First-principles data

gas-phase DEA pathway from SnH3(NCO) to the fragment anion NCO⁻ and its neutral counterpart SnH3 by PBE0-D3(BJ)//ωB97X-D3(BJ) (remark: not checked against measurements) → thermochemical threshold energy at 0 K 0.42 eV
Ta2O5 (tantalum(V) oxide) (C2/m) by rev-vdW-DF2 (remark: has imaginary modes) → volume 14.0 Å³ per atom; vs experiment: Ta2O5 (Pmmm): volume 12.73 Å³/atom (diffraction)
bixbyite indium sesquioxide, aluminum in an interstitial position (Al_i) by HSE06 + a hydrogenic model with r2SCAN's band mass (remark: a lower state may be missing; the host's gap may be too narrow; this method missed its lab check) → transition level above valence band (+3/+2) 2.38 eV, transition level below conduction band (+3/+2) 0.23 eV, transition level above valence band (+2/+1) 2.51 eV, transition level below conduction band (+2/+1) 0.10 eV, transition level above valence band (+1/0) 2.58 eV, transition level below conduction band (+1/0) 0.03 eV
α-aluminium oxide, manganese in an interstitial position (Mn_i) by HSE06 hybrid DFT (remark: a lower state may be missing; less sure for a partly filled d or f shell; the host's gap may be too narrow; this method missed its lab check) → transition level above valence band (+4/+3) 0.88 eV, transition level below conduction band (+4/+3) 7.23 eV, transition level above valence band (+3/+2) 2.87 eV, transition level below conduction band (+3/+2) 5.24 eV, transition level above valence band (+2/+1) 4.83 eV, transition level below conduction band (+2/+1) 3.28 eV
interstitial hydrogen in low-density amorphous InGaZnO4 (4.75 g/cm³), charge -1, with H bonded to In at 1.80 Å, and 2.76 Å from the nearest O by r2SCAN meta-GGA (remark: a learned potential made the glass; this method's wavenumbers just missed their lab check) → highest harmonic wavenumber of H 1501 cm-1, Bader charge of H -0.44 e
gas-phase dissociative ionization e⁻ + BiPh2 → BiPh + Ph⁺ + 2 e⁻ by PBE0-D3(BJ)//ωB97X-D3(BJ) (remark: not checked against measurements) → thermochemical threshold energy at 0 K 10.46 eV
gaseous SiMe(OEt), name: ethoxo(methyl)silicon by ωB97M-V without VV10//ωB97X-D3(BJ) → dipole moment 0.82 D
C (carbon) (Fd-3m), in uniaxial strain normal to (100), lateral lattice held by RPBE → true tensile stress (at 18% tensile strain) 143.8 GPa, true tensile stress (at 21% tensile strain) 160.3 GPa, true tensile stress (at 24% tensile strain) 175.0 GPa, true tensile stress (at 27% tensile strain) 187.8 GPa, true tensile stress (at 30% tensile strain) 198.8 GPa
gaseous RhCp(SMe2), name: (cyclopentadienyl)(dimethyl sulfide)rhodium by ωB97X-D3(BJ) (remark: a ground state's spin is unsure) → shortest Rh-C distance (center to ligand) 2.235 Å, longest Rh-C distance (center to ligand) 2.321 Å, Rh-S distance 2.319 Å, Cp-Rh-S angle 142 degrees
Sc(CH3NCH2)(N(CH3)2)2 adsorbed on Sc/Si-terminated ScSi(010) (axes c < a < b) by r2SCAN+rVV10//rev-vdW-DF2 (remark: the same calculation in rev-vdW-DF2 missed its lab check; the program warned about an electronic state) → formation energy (against Sc(s), CH4(g), NH3(g) and H2(g)) 1.26 eV
β-trisilicon tetranitride (P63/m), carbon–carbon complex (C_Si–C_N), charge +2, spin 1/2, on the N site with 3 Si at a mean 1.73 Å, about Cs symmetry, nucleus: C with 2 N at 1.36 Å and 1 C at 1.47 Å, part of the defect, 1.47 Å from the atom with the most spin by r2SCAN on HSE06 geometries (remark: in a test radical the isotropic part was over 25% off the all-electron value) → isotropic ¹³C hyperfine coupling a -35.1 MHz, axial ¹³C hyperfine coupling b (A∥ = a + 2b) -1.72 MHz
Er-substituted anatase TiO2 with 2 Er on the Ti sublattice and 1 vacancy on the O sublattice per 12 f.u., lowest arrangement found, stress-free, space group P1, the ideal anatase cell's axes a ≤ b, single domain at 0 K and fixed strain by r2SCAN+rVV10 with PBEsol's Born charges and ε∞ (remark: this method missed its lab check; the cell is polar, so this may be a frozen ferroelectric's response) → lowest principal static permittivity 20.7, middle principal static permittivity 32.3, highest principal static permittivity 50.5
aqueous conversion of [AsO2(HO2)2]⁻ (distorted tetrahedral, singlet, ligand bound by 2 O, protonated at O ×2) to [AsO(HO2)2(OH)2]⁻ (trigonal bipyramidal, singlet, ligand bound by 2 O, protonated at O ×2), balanced by liquid water; ligand, in any protonation state: peroxide by PBE0-D3(BJ)/SMD//B3LYP-D4 with no outer waters (remark: not checked against measurements) → standard Gibbs energy change at 25 °C 10.0 kJ/mol
CH2CCH* dissociation to CH2C* and CH* on the mixed Ni/Si termination of NiSi(010) (b < a < c setting) by r2SCAN+rVV10//rev-vdW-DF2 (remark: the same calculation in rev-vdW-DF2 missed its lab check) → activation barrier from the adsorbed reactant 1.89 eV
RhH(PF3)3 adsorbed on Al/Rh-terminated RhAl(110) by r2SCAN+rVV10//rev-vdW-DF2 (remark: the same calculation in rev-vdW-DF2 missed its lab check; some starts fell apart, so it may be short-lived) → formation energy (against Rh(s), HF(g), PH3(g) and H2(g)) -9.11 eV
a-SiOCN containing 11 at.% H (Si40O40N18C10H14 cell), reaction Si-C + H2O → Si-OH + H-C of one molecule with one Si-C bond, at one 1.88 Å bond picked as typical, with the attacked Si bonded to 2 O, 1 N and 1 C, and the leaving C to 2 H and 2 Si at angles of 106°, 106° and 129° to the bond by PBE0-D3(BJ) on r2SCAN+rVV10 geometries (remark: the same calculation in r2SCAN+rVV10 missed its lab check on reaction energies; the glass is a bond-switching model) → reaction energy (from the free gas and the empty glass, negative if favourable) 0.10 eV
bilayer of WSSe (Se-W-S from the bottom) on WSe2 with its upper layer shifted 1/6 of the cell's long diagonal from AbA AbA stacking, sites lettered from the bottom, anions in capitals, strained to a common lattice, AbA BcB is at 1/3 by r2SCAN+rVV10 (remark: not checked against measurements) → energy relative to AbA BcB stacking 40.66 meV per unit cell, interlayer spacing between the facing atomic planes 3.636 Å, electrostatic potential step (vacuum above minus below) -706.2 mV
α-PbO2-type TiO2 with 1 Zn for Ti and 2 Sb for Ti in 8 formula units, lowest arrangement found, stress-free by DFT-LDA (remark: the same calculation in r2SCAN+rVV10 missed its lab check; these methods wrongly put other TiO2 phases below rutile; the α-PbO2-type cell's phonons weren't tested) → energy relative to the rutile phase -28.9 meV per formula unit
gas-phase dissociative electron attachment e⁻ + Me2C=CH2 → CH3CCH2⁻ + CH3, parent molecule: isobutene by ωB97M-V//ωB97X-D3(BJ) (remark: not checked against measurements) → thermochemical threshold energy at 0 K 3.58 eV
gaseous silicon tetrachloride (SiCl4), Si atom (bonded to 4 Cl), isolated molecule by r2SCAN on r2SCAN+rVV10 geometries → Bader charge of Si (ground state) 2.91 e, Bader charge of Si (with the core hole, counting its charge) 2.38 e
oxygen vacancy in amorphous indium–gallium–zinc oxide (In:Ga:Zn atomic ratio 4:1:1), 174-atom sample no. 1, Fermi level at the conduction band minimum, against ½O2 by HSE06 (relaxed in HSE06) (remark: a learned potential made the glass; not checked against measurements; corrected for the glass's own relaxation) → formation energy at the most stable site (charge +2) 1.30 eV
gaseous SMe, name: methanethiyl radical by ωB97M-V without VV10//ωB97X-D3(BJ) → dipole moment 1.65 D
the gas-phase reaction HN(CH3)2 + Si(CH3)(OSiH3)3 → CH4 + Si(OSiH3)3(N(CH3)2), second reactant: a molecular model of a methyl; surface modeled: a low-k organosilicate by PW6B95-D3(BJ)//ωB97X-D3(BJ) (remark: not checked against measurements) → activation enthalpy at 298 K (from separated reactants, singlet path) 172.9 kJ/mol
Ge (germanium), cobalt on a lattice site (Co_Ge), in its lowest form at each charge by HSE06 hybrid DFT → relaxation volume (charge -1, Fermi level at the valence band top) -1.2 Å³, relaxation volume (charge -1, Fermi level at the conduction band bottom) -9.3 Å³, slope of the formation energy with tensile biaxial strain in the (001) plane (charge -1, Fermi level at the valence band top) 7 meV/%, slope of the formation energy with tensile strain under uniaxial stress along [110] (charge -1, Fermi level at the valence band top, minimum over orientations) -22 meV/%, slope of the formation energy with tensile strain under uniaxial stress along [110] (charge -1, Fermi level at the valence band top, maximum over orientations) 29 meV/%
atomic H adsorbed on amorphous HfO2 with 6.7 F per nm², coverage 0.84 per nm² by rev-vdW-DF2//r2SCAN+rVV10 (remark: not checked against measurements; one small patch, and a learned potential made the glass; the surface is metastable, as it has a lower form) → adsorption energy (negative if bound) -0.85 eV, adsorption energy (against half a free H2 molecule) 1.58 eV
wurtzite Al0.75Sc0.25N carrying Si on the cation sublattice at 8.33% site occupancy and C on the anion sublattice at 8.33% site occupancy, stress-free, one quasi-random Al32Sc12Si4C4N44 cell by r2SCAN+rVV10 (remark: this method missed its lab check) → electromechanical coupling kt² 17.4 %
Si(100)-(2×1) with one NH2 and one H coadsorbed on each dimer in a non-alternating arrangement along the row, C atom (bonded to H, 2 C and Mg; one of 7 alike) of intact adsorbed MgCp2, coverage 0.85 per nm² by HSE06 ΔSCF on r2SCAN+rVV10 geometries (remark: its lab check passed, but had no case like this; partly dissociated, with a bond stretched by over 18%) → core-level C 1s binding energy (from the vacuum level of the adsorbate-free surface, calibrated to one measured line) 287.65 eV
heavily hafnium-doped ZnO (P63mc, 2.78% of the zinc replaced, 1.2×10²¹ dopant atoms/cm³), periodic array of neutral dopants, at the undoped r2SCAN lattice, no spin-orbit coupling by HSE06 on r2SCAN geometries (remark: not checked against measurements) → number of free electrons per dopant 2, calculated band gap of the undoped host 2.514 eV
clean Ir(111), Ge atom (in GeH; bonded to H, and to 3 Ir of the surface) of reacted GeH4 (split into GeH (on Ir) and 3 × H (on Ir)), coverage 0.98 per nm² by PBEsol ΔSCF on r2SCAN+rVV10 geometries (remark: its lab check passed, but had no case like this; a 3p hole stands in for the 3d one; other products may be lower) → core-level Ge 3d5/2 binding energy (from the Fermi level, calibrated to one measured line) 29.42 eV
surface step Ta(CH3O)5* + H* ⟶ Ta(CH3O)4* + CH3OH* on TaSi2(10-12) terminated by Si by RPBE//rev-vdW-DF2 (remark: the saddle is only one stage's, and another may be higher; DFT didn't follow the whole path) → activation barrier from the separately adsorbed reactants 1.43 eV
carbon-doped HfO2 in the polar Pca2_1 phase, C on 3.12% of cation sites, stress-free, one quasi-random Hf31CO64 cell by DFT (PBEsol) (remark: not checked against measurements) → mean optical permittivity 5.05
gas-phase ion-pair formation e⁻ + SnMeF2 → SnF2⁻ + CH3⁺ + e⁻ by r2SCAN-D4//ωB97X-D3(BJ) (remark: not checked against measurements) → thermochemical threshold energy at 0 K 9.74 eV